Experiment gives SnCo2Ti (Fm-3m) an ordered moment of 1.03 μB (for Co, Moment per Co). When Heusler SnCo2Ti (space group Fm-3m) is calculated with PBEsol, the mean Fermi velocity is 3.058 10⁵ m/s and the largest spin moment on one atom is 1.027 μB.
When VTaP2 (space group Imm2) is calculated with PBEsol, the mean Fermi velocity is 2.633 10⁵ m/s.